Calculated properties

| compound | symmetry | case | measured | theory | remark | result |
|---|---|---|---|---|---|---|
| Zn2Cd2S3Se | P3m1, #156 | neutral V_Cd (site 2 of 2), periodic cell with 32 atoms | - | GGA-PBEsol | doubtful: the moment doesn't fit the electron count, so bands are partly filled on this k-mesh | calculated largest Eg near the Fermi energy 1.271 eV; calculated HOMO-LUMO gap 0.000 eV |
| GaTe | R3m | sheet, 1 layer | GaTe (P63/mmc): smallest direct gap = 1.45 eV (film, optical transmission) | HSE06@PBE | - | calculated min. direct gap 2.621 eV |
| (100) CaCO surface | I4mm, #107 | film 3.6 angstroms in thickness | - | MACE-MPA-0 (machine-learned potential) | - | surface energy γ 0.73 J/m² |
| (10-10) wurtzite ZnSe surface | - | film 6.9 angstroms in thickness | bulk ZnSe (wurtzite, P63mc): band gap = 2.8 eV | HSE06@PBE | - | calculated min. direct gap 2.861 eV |
| TaS2 | R-3m | sheet, 1 layer | - | PBE+D3(BJ) | - | D(E) averaged from about 0.2 eV below to about 0.2 eV above EF 0.489 states/eV per atom |
| PdNiAl3 | P3m1 | neutral Al vacancy (next to 6 Al, 3 Ni and 3 Pd), 30-atom cell, from the pure elements | - | DFT-LDA | doubtful | defect formation energy 2.65 eV |
| (100) Rh5Ru surface | C2/m, #12 | film 17.0 angstroms in thickness | - | GGA-PBEsol | - | D(E) averaged from about 0.2 eV below to about 0.2 eV above EF 1.194 states/eV per atom |
| Pt2SrBaSb6 | C2, #5 | neutral V_Sb (site 2 of 3), pure-element reservoirs, 30-atom supercell | - | GGA-PBEsol | doubtful: it includes the strain energy of another functional's geometry | defect formation energy 0.89 eV |